tetragonal SnPbCs2F6 (P4/mmm, tetragonal)
functional: SevenNet-0 (machine-learned potential)
shear modulus (VRH average): 15.98 GPa
Hill-averaged Young's modulus: 42.50 GPa
second-order elastic constant C11: 76.98 GPa
second-order elastic constant C12: 23.70 GPa
second-order elastic constant C13: 24.00 GPa
second-order elastic constant C33: 76.10 GPa

Li3Hg (Fm-3m)
functional: PBE+D3(BJ)
atomic volume: 16.1 A^3/atom
measured: volume = 17.65 Å³/atom (diffraction)